Simulation summary

We ran DFT (PBEsol) on ordered Ge0.4Si0.6 [R-3m] and found that its volume is 21.0 Å³ per atom.

When Sr2RhGaN [P4/mmm] is calculated with PBEsol+DMFT, the calculated band gap is 0.00 eV.

When barium nickel trioxide (BaNiO3) [P6_3mc] (+1.5% uniaxial strain along [11-20]) is calculated with DFT (PBEsol) (remark: doubtful), the mean electronic relative permittivity is 6.291 and the long-wavelength refractive index (mean over directions) is 2.508.

When TiSiC2 [P6_3mc] is calculated with DFT-LDA, the hole mass (harmonic mean over directions) is 0.612 m_e.

When rhombohedral BaTiO3 [R3m] (at 15 GPa) is calculated with PET-OMAD-S (machine-learned potential), the volume is 11.6 Å³ per atom. In the lab, BaTiO3 (R3m) at ambient pressure shows a volume of 12.83 Å³/atom (diffraction).

When Ca2PbWO6 [C2/m] is calculated with G0W0+BSE, the refractive index at 589 nm with excitons is 2.657.

We ran DFT (PBEsol) on LaScTa2O8 [C2] and found that its volume is 12.2 Å³ per atom.

We ran PET-OMat-S (machine-learned potential) on Ti2ZrNi4Sb4 [I-42m] (+3% shear strain between [100] and [001]) and found that its energy relative to the unstrained cell is 2.835 meV/atom and its shear stress is 1.588 GPa.

When Pd2SiGeS8 [P-1] is calculated with DFT-LDA (remark: doubtful: the gap is so narrow that the bands may be inverted), the hole mass (harmonic mean over directions) is 0.537 m_e.

We ran HSE06 hybrid DFT on Ta2GaC [R3m] and found that its density of states within about 0.2 eV of the Fermi level is 0.287 states/eV per atom and its mean Fermi velocity is 6.613 10⁵ m/s.

We ran r2SCAN+D3(BJ) on antifluorite dilithium telluride [Fm-3m] (-0.5% biaxial strain in the (001) plane) and found that its volume is 22.1 Å³ per atom. Measurements on unstrained Li2Te (Fm-3m) find a volume of 22.93 Å³/atom (diffraction).

We ran RPA@r2SCAN on ScZrRuCu [P4mm] and found that its energy of formation is -0.43 eV per atom.